First-principles data

formula; space group; system; measured; theory; remark; result
ordered Ga₁.₅Al₀.₅NP; Amm2; Ga-site Zn (site 1 of 2), 1 in 18; -; SCAN+rVV10; doubtful: it includes the strain energy of another functional's geometry; substitution energy 0.74 eV
Ta₅Nb₂Ni₆; R-3m; -; -; GGA-PBEsol; -; "electronic DOS in a window of about ±0.4 eV centered on the Fermi energy 0.956 states/eV per atom; Voigt–Reuss–Hill shear modulus 103.6 GPa; VRH-averaged elastic modulus E 270.4 GPa; C11 387.7 GPa; C12 159.2 GPa; C13 146.9 GPa"
1T-tin disulfide; -; Sn-site Ta, 1 in 9; -; optB88-vdW; doubtful; "cell spin magnetic moment 0.407 Bohr magnetons; maximum site-projected spin moment 0.148 Bohr magnetons"
Co₂Pd₂Ni; R3m; -; -; GGA-PBEsol; -; "polycrystalline transverse sound velocity 2.959 km s⁻¹; Debye temperature (elastic) 427.4 K"
ZrRuAl(10-10) slab; P-62m; 21.0 Å film; -; r²SCAN; -; "mean nearest-neighbor separation 2.620 Å; film thickness measured between the outermost atomic centers 19.12 Å; minimum nearest-neighbour distance 2.526 Å"
ScTaN₂(11-20) slab; P6₃/mmc; 4.6 Å film; -; GGA-PBEsol; -; specific surface energy 3.13 J/m^2
rubidium difluoroiodate; Pca2₁; -; formation enthalpy -875.3 kJ/mol (298 K, solution calorimetry); r²SCAN; -; E_f -1.59 eV atom⁻¹
ordered Rb₀.₅K₀.₅CdAs; P-3m1; -; -; HISS; -; theoretical band gap Eg 0.70 eV
Cu₃Sn; -; (001)-oriented film, about 10 Å thick, with Ti for the outermost Sn; -; HSE; -; theoretical band gap Eg 0.00 eV
CoNi₃Cu₂(110) slab; P4mm; 7.0 Å film; -; GGA-PBEsol; -; specific surface energy 2.45 J/m^2
Sr₄Cu₂Al₃; C2/m; -; -; r²SCAN+SOC; doubtful: it includes the strain energy of another functional's geometry; E_f -0.16 eV atom⁻¹
YbPd₅; P6/mmm; -; -; GGA-PBEsol; doubtful: two programs disagree under PBEsol; E_f -0.42 eV atom⁻¹
MgHfBi(100) slab; P4/nmm; 10.8 Å film; -; HSE; -; electronic DOS in a window of about ±0.2 eV centered on the Fermi energy 0.340 states/eV per atom
ordered Mg₀.₅Zn₀.₅S(110) slab; Pmn2₁; 10.1 Å film; -; GLLB-SC; -; theoretical minimum direct band gap 5.036 eV
Cu₄In₃Sn; Pmm2; neutral vacancy on the Cu sublattice (next to 2 Cu, 3 In and 4 Sn), 32-atom cell; -; HSE; -; electronic DOS in a window of about ±0.4 eV centered on the Fermi energy 0.281 states/eV per atom
silver selenide(010) slab; Pnma; 4.8 Å film; -; GGA-PBEsol; -; specific surface energy 0.38 J/m^2
CuAl₃(11-20) slab; R-3m; 4.2 Å film; -; r²SCAN; -; electronic DOS in a window of about ±0.2 eV centered on the Fermi energy 0.396 states/eV per atom
ZrNiAl; P-62m; Au substituting for Ni (6-fold site), 11.1% Au; -; GGA-PBEsol; -; electronic DOS in a window of about ±0.4 eV centered on the Fermi energy 0.576 states/eV per atom
ZrMoWO₈; Cc; -; -; r²SCAN; -; "median optical excitation energy 7.251 eV; ΔH_mix relative to ZrMo₂O₈ (C2/c) and ZrW₂O₈ (C2/c) 1.184 meV per atom"
PbCd₃Se₃Te; Pmm2; -; -; r²SCAN; -; "cell parameter a 4.477 Å; length of lattice vector b 9.150 Å; unit cell dimension c 6.444 Å"
Y₂Rh₂Zn(010) slab; Immm; 8.7 Å film; -; HSE03; -; theoretical band gap Eg 0.00 eV
ZrCu₂In; -; (110)-oriented film, about 9 Å thick, with Au for the outermost Cu; -; GGA-PBEsol; -; work function φ 4.86 eV
RbInP; C2/m; -; -; GGA-PBEsol; doubtful; electron band mass 0.21 mₑ
Cd5Hg2ZnS8; Cm; neutral Cd vacancy (site 3 of 5), 48-atom cell; -; r²SCAN+D3(BJ); doubtful: the moment doesn't fit the electron count, so bands are partly filled on this k-mesh; "cell spin magnetic moment 1.003 Bohr magnetons; maximum site-projected spin moment 0.210 Bohr magnetons"